Computed values

With DFT-PBEsol, we obtain for Pb2BiTaO6 (space group P4/mmm) an E_f of -1.57 eV per atom.
Calculations on PdSn4 (space group Ccce) with TPSS (remark: doubtful: it includes the strain energy of another functional's geometry) yield an E_f of -0.28 eV per atom. Measurements on PdSn4 (Ccce) find a formation enthalpy of -135 kJ/mol, or -0.2798 eV/atom.
With DFT-PBE, we obtain for ordered TiSi0.5Ge0.5 (space group P2/m, #10) an E_f of -0.47 eV per atom.
With MACE-MPA-0 (machine-learned potential), we obtain for a freestanding sheet of VNbS4 an E_f of -0.93 eV per atom.
With PBE+U, we obtain for KCrOF3 (space group Pbam) an E_f of -2.65 eV per atom.
With PET-OMAD-S (machine-learned potential), we obtain for ordered Ba0.5Sr0.5ZrS3 (space group P-6m2, #187) an E_f of -1.76 eV per atom.
Calculations on Li5AgCl6 (space group C2/m, #12) with DFT (LDA) yield an E_f of -1.76 eV per atom.
Calculations on Na3As (sodium arsenide) (space group P63/mmc, #194) with PET-OMat-S (machine-learned potential) yield an E_f of -0.42 eV per atom. In the lab, it shows a formation enthalpy of -217.7 kJ/mol.
With PBE+D3, we obtain for InGaSe2 (space group P-6m2) an E_f of -0.57 eV per atom.
With DFT (LDA), we obtain for ScTaCl8 (space group P2, #3) an E_f of -1.80 eV per atom.
With PBE+D3(BJ), we obtain for Sn2P (space group I41/amd) an E_f of 0.02 eV per atom.
Calculations on SnZnTe2 (space group P-6m2, #187) with PW91 (remark: doubtful: it includes the strain energy of another functional's geometry) yield an E_f of -0.08 eV per atom.
Calculations on Co2HfV2 (space group I4/mmm, #139) with DFT-PBEsol yield an E_f of 0.06 eV per atom.
Calculations on Al3TaO7 (space group C2221, #20) with DFT-r2SCAN (remark: doubtful: it includes the strain energy of another functional's geometry) yield an E_f of -2.86 eV per atom.
Calculations on NiPtAg2Au4 (space group P4/mmm) with PET-OMat-S (machine-learned potential) yield an E_f of 0.03 eV per atom.
With DFT-PBEsol, we obtain for Ni3Si5Sb (space group P3m1) an E_f of -0.34 eV per atom.